DFT results

tetragonal TaYO4 (space group P-4m2) by GW (G₀W₀@PBE) -> calculated smallest direct gap 4.279 eV; vs measured: TaYO4 (C2/c): band gap = 5.0 eV (transmittance)